Calculated properties

When Li2SOH2 in Pmn2_1 is calculated with r2SCAN, the volume is 10.9 Å³ per atom.

When In3AlAs2Sb2 in P-4m2 (+1.2% uniaxial strain along [100]) is calculated with r2SCAN, the volume is 30.2 Å³ per atom.

We ran r2SCAN on LaMgGa4 in P6/mmm and found that its volume is 20.4 Å³ per atom.

We ran GFN1-xTB (tight binding) on NbIr8 in I4/mmm and found that its volume is 15.1 Å³ per atom.

When CoAg2CuSn2 in Immm is calculated with PBEsol (remark: not the ground state), the volume is 17.3 Å³ per atom.

When Sc4Co2Sn5 in C2/m is calculated with PBEsol, the volume is 20.3 Å³ per atom.

When Co4PtAl5 in P4/mmm is calculated with r2SCAN, the volume is 11.9 Å³ per atom.

We ran PBEsol on Mo4SiGe in Pmc2_1 and found that its volume is 14.7 Å³ per atom.

We ran LDA on ZrAu2Al in P6_3/mmc (biaxial ε_∥ = -0.8%, (0001) plane) and found that its volume is 17.6 Å³ per atom.

When Hf3Co2V2Si5 in Pmm2 is calculated with SevenNet-0 (machine-learned potential), the volume is 16.5 Å³ per atom.

When Ta2W3Pb in Cmmm is calculated with PBEsol, the volume is 17.3 Å³ per atom.

When C6Al2Cl10N2S4 in P-1 (at 2 GPa) is calculated with rVV10, the volume is 19.6 Å³ per atom. When C6Al2Cl10N2S4 (P-1) at ambient pressure is measured, the volume is 22.63 Å³/atom (293 K, diffraction).

When carbon bisulfide in Cmce is calculated with LDA (remark: doubtful: it relaxed to a cell whose proportions differ from the given one's by over 8%), the volume is 21.9 Å³ per atom.

We ran PET-OMAD-S (machine-learned potential) on MoIr3 in P63/mmc (-1.5% uniaxial strain along [1-100]) and found that its volume is 14.1 Å³ per atom. As measured, unstrained MoIr3 (P63/mmc) has a volume of 14.29 Å³/atom (diffraction).

We ran rigid-ion Morse (force field) on delafossite CuScO2 in R-3m and found that its volume is 12.7 Å³ per atom. In experiments on CuScO2 (R-3m), the volume is 12.75 Å³/atom (diffraction).

When AlAs2GaN4 in I-4 is calculated with r2SCAN, the volume is 13.1 Å³ per atom.